DFT results

Within GGA-PBEsol, an A-type La2O3(11-20) slab (9.8 Å film) is found to have a calculated band gap of 2.74 eV. As measured, bulk La2O3 (P-3m1) has a band gap of 5.5 eV (optical edge).